First-principles data

Crystal & Symmetry & System & Functional & Remark & Highest zone-center phonon [cm-1] & measured \\
\hline
Cr$_3$W$_3$Ge$_2$ & R32, #155 & - & DFT (PBEsol) & without LO-TO splitting & 300 & - \\
Na$_3$RhO$_4$ & I4/mmm, #139 & - & MACE-MPA-0 (machine-learned potential) & without LO-TO splitting & 721 & - \\
zirconium dodecaboride & Fm$\bar{3}$m, #225 & - & HSE06 hybrid DFT & without LO-TO splitting & 1126 & highest zone-centre phonon = 1090 cm⁻¹ (single crystal, polarised Raman scattering) \\
Al$_3$Mo$_5$ & Imm2, #44 & - & EAM (force field) & doubtful: it relaxed to a cell whose proportions differ from the given one's by over 8%; without LO-TO splitting & 306 & - \\
arsenic triselenide & - & 2D form, +2.4% biaxial strain in its plane & r2SCAN meta-GGA & without LO-TO splitting & 261 & - \\
BaMg$_2$Pd & Cmcm, #63 & - & PET-OMat-S (machine-learned potential) & without LO-TO splitting & 237 & - \\
Ca2LaPt2PdGe3 & Amm2 & - & PET-OMat-S (machine-learned potential) & without LO-TO splitting & 231 & - \\
Li2PbGeS3Se & Cm & - & PET-OMat-S (machine-learned potential) & without LO-TO splitting & 372 & - \\
Ba$_2$Pd$_2$TeSeO$_{12}$ & C2, #5 & - & MACE-MPA-0 (machine-learned potential) & without LO-TO splitting & 617 & - \\
Ti$_2$GaN & R$\bar{3}$m, #166 & - & DFT (PBEsol) & without LO-TO splitting & 615 & - \\
Pb$_3$Hg$_2$Zn$_3$S$_8$ & P3m1, #156 & - & PET-OMat-S (machine-learned potential) & without LO-TO splitting & 298 & - \\
Ag$_2$MnGeSe$_4$ & I$\bar{4}$2m, #121 & - & PET-OMat-S (machine-learned potential) & without LO-TO splitting & 243 & - \\
Mg$_3$Al$_2$Se$_6$ & R3, #146 & - & PET-OMAD-S (machine-learned potential) & without LO-TO splitting & 350 & - \\
FrNa$_2$Ag$_3$Sb$_2$ & R$\bar{3}$m, #166 & - & DFT (PBEsol) & without LO-TO splitting & 215 & - \\
Li2BrI & P4/mmm & - & PET-OMat-S (machine-learned potential) & without LO-TO splitting & 242 & - \\
HgScAu & P$\bar{6}$2m, #189 & - & PET-OMat-S (machine-learned potential) & without LO-TO splitting & 169 & - \\
BaZnCu$_2$P$_2$ & P$\bar{3}$m1, #164 & - & SevenNet-0 (machine-learned potential) & without LO-TO splitting & 267 & - \\
V$_3$Ru$_4$Zn & R$\bar{3}$m, #166 & - & PET-OMat-S (machine-learned potential) & without LO-TO splitting & 244 & - \\
NiAg2CuSn2 & Immm & - & PET-OMat-S (machine-learned potential) & without LO-TO splitting & 182 & - \\
Fr$_2$AsOF$_5$ & I4mm, #107 & - & r²SCAN+D4 & without LO-TO splitting & 871 & - \\
Ti$_2$Sn$_3$S$_6$Se$_4$ & P3m1, #156 & - & PET-OMat-S+D3(BJ) (machine-learned potential) & without LO-TO splitting & 356 & - \\
HfZrPtCo & F$\bar{4}$3m, #216 & - & MACE-MPA-0 (machine-learned potential) & without LO-TO splitting & 168 & - \\
Hg$_6$Zn$_4$Se$_2$TeS$_7$ & Pm, #6 & - & Stillinger-Weber (force field) & without LO-TO splitting & 443 & - \\
ZnCdSi$_2$As$_4$ & I$\bar{4}$, #82 & - & MACE-MPA-0 (machine-learned potential) & without LO-TO splitting & 353 & - \\
Ge & C2/m & - & DFT-LDA & without LO-TO splitting & 308 & Ge (Fd-3m): highest zone-centre phonon = 301 cm⁻¹ (Raman spectroscopy) \\
TaRu$_7$ & Fm$\bar{3}$m, #225 & - & PET-MAD-S 1.6 (machine-learned potential) & without LO-TO splitting & 202 & - \\
Pd$_5$AuSn$_3$ & P6$_3$/mcm, #193 & - & DFT (PBEsol) & without LO-TO splitting & 219 & - \\
Ti4CdAg & Pmmn & - & HSE06 hybrid DFT & without LO-TO splitting & 305 & - \\
MgGeIn$_2$Sb$_2$O$_8$ & Cm, #8 & - & SevenNet-0 (machine-learned potential) & doubtful: it relaxed to a cell whose proportions differ from the given one's by over 8%; without LO-TO splitting & 615 & - \\
LiBaSbICl$_5$ & P1, #1 & - & PET-OMat-S (machine-learned potential) & without LO-TO splitting & 242 & - \\
Ta2SiGe & Pmmm & - & PET-OMAD-S (machine-learned potential) & without LO-TO splitting & 356 & - \\
Cu4HgSn & C2/m & - & PET-MAD-S 1.6 (machine-learned potential) & without LO-TO splitting & 197 & - \\